Cu3Co (space group No. 166)
functional: PET-OMat-S (machine-learned potential)
elastic stiffness constant C11: 256.7 GPa
elastic stiffness constant C12: 116.5 GPa
elastic stiffness constant C13: 80.56 GPa
elastic stiffness constant C33: 309.5 GPa
elastic stiffness constant C44: 32.09 GPa

Ga2AlNP2 (space group No. 119)
functional: DFT-PBEsol
remark: doubtful
average high-frequency dielectric constant: 10.08
mean phonon thermal conductivity κ_ph at a temperature of 300 K: 23.67 W m⁻¹ K⁻¹
300 K lattice thermal conductivity (LTC) transverse to the c axis: 26.21 W m⁻¹ K⁻¹
average lattice thermal conductivity of the isotopically pure crystal at room temperature: 24.11 W m⁻¹ K⁻¹
directionally averaged long-wavelength refractive index: 3.176

MnCo7 (space group No. 123)
functional: DFT-r2SCAN
net spin moment: 1.51 Bohr magnetons per atom

Ag2P2O7 (space group C2/m), +3.38% shear strain between [001] and [010]
functional: MACE-MPA-0 (machine-learned potential)
strain energy per atom: 1.428 meV atom⁻¹
shear stress: 0.986 GPa

PdCu4 (space group No. 87), +0.75% axial strain in the [001] direction
functional: MEAM (force field)
volume per atom: 12.0 A^3/atom
experiment: unstrained PdCu4 (P42/m): volume = 12.44 Å³/atom (diffraction)

rock-salt potassium fluoride, under biaxial strain of +0.8% in the (111) plane
functional: DFT-PBEsol
volume per atom: 18.9 A^3/atom
experiment: unstrained KF (Fm-3m): volume = 19.11 Å³/atom (diffraction)

barium digermanide (space group No. 166)
functional: SCAN
volume per atom: 29.4 A^3/atom
experiment: BaGe2 (I41/amd): volume = 27.93 Å³/atom (diffraction)

LiMgTlO3 (space group Imm2)
functional: DFT-HSE06
computed bandgap: 2.02 eV

Cr2AlB (space group P63/mmc), +0.8% uniaxial strain along [11-20]
functional: SevenNet-0 (machine-learned potential)
remark: without LO-TO splitting
highest-frequency Γ mode without LO–TO splitting: 879 1/cm

As2S2Te (space group No. 160)
functional: rVV10
computed direct band gap: 0.730 eV

Cs2Sn2Te5S (space group P1)
functional: DFT-PBEsol
isotropic shear modulus μ (Hill approximation): 5.34 GPa
modulus of elasticity (Hill average): 13.95 GPa
largest normal-mode wavenumber at the simulation cell's Brillouin-zone center: 308.5 1/cm
mixing energy relative to CsSnS3 and CsSnTe3 in the P-1 structure: 16.94 meV atom⁻¹
Hill-averaged Poisson ratio: 0.306
polycrystalline longitudinal sound velocity: 1.966 km s⁻¹

Ba2HfS2Se2 (space group No. 139), under biaxial strain of +2.4% in the (001) plane, other dimensions fixed
functional: DFT-PBEsol
computed bandgap: 0.55 eV